DFT results

[PBE] ScGa2AlN4 (P3m1), at 4 GPa: ε(0) = 11.1
[MACE-MPA-0 (machine-learned potential)] zinc-blende TeZn, +2% isotropic strain within the (001) plane: lowest q = 0 optical phonon frequency ν_opt (minus sign if imaginary) = 158.1 cm⁻¹
[PBE] cubic GaLi2Rh (F-43m, #216): near-Fermi-level density of states (DOS, window half-width ≈ 0.2 eV) = 0.326 states/eV per atom, mean magnitude of the group velocity on the Fermi surface = 7.856 10⁵ m/s
[PBE] tetragonal CdMnTe2 (I-42d, #122) (remark: not the ground state): calculated band gap E_g = 0.34 eV; vs measured: CdMnTe2 (alloy, F-43m): band gap 2.2 eV (293 K, optical absorption edge)